DFT results

crystal; space group; system; theory; result; experimental value
SnZnAg2S4; I-42m, tetragonal; -; HSE06; computed bandgap 1.40 eV; -
Sn3S; R-3c, rhombohedral; -; HSE06; computed bandgap 0.00 eV; -
AuNaLi2O; P4/mmm, tetragonal; -; LDA; average volume per atom 13.7 Å3/atom; -
Ta2MgO6; P4_2/mnm, tetragonal; +1.5% (001) biaxial strain; r2SCAN; "⟨ε∞⟩ 4.665; directionally averaged long-wavelength refractive index 2.160; Δn (ne − no) 0.089"; unstrained Ta2MgO6 (P42/mnm): refractive index 2.07 (in the basal plane, direct focusing in a polarizing microscope)
ordered CuGa0.5Al0.5O2; P-6m2, hexagonal; -; r2SCAN+D4; "minimum optical phonon frequency ω_min at the Γ point (imaginary modes negative) 35.72 cm⁻¹; ⟨ε∞⟩ 5.374; directionally averaged long-wavelength refractive index 2.318"; -
AuInS2; R-3m; -; PBEsol on HSE06 bands + SOC; "μn (directional avg., T = 300 K) 291.1 cm² V⁻¹ s⁻¹; in-plane (basal) electron mobility at 300 K 213.3 cm² V⁻¹ s⁻¹; electron mobility parallel to c at 300 K 446.8 cm² V⁻¹ s⁻¹; 300 K hole mobility μp, avg. over crystal directions 30.09 cm² V⁻¹ s⁻¹; 300 K ab-plane hole mobility μh 21.50 cm² V⁻¹ s⁻¹; mobility of holes in the c direction at 300 K 47.27 cm² V⁻¹ s⁻¹"; -
Tl2H2I3Br; Fmm2, orthorhombic; +0.5% (001) biaxial strain; LDA; average volume per atom 28.7 Å3/atom; -
Al6Ga3ZrHf2; Fmmm, orthorhombic; 2 GPa; r2SCAN; "largest Al–ligand distance in the first coordination shell 2.970 angstrom; relative change in volume ΔV/V0 -1.685 %"; -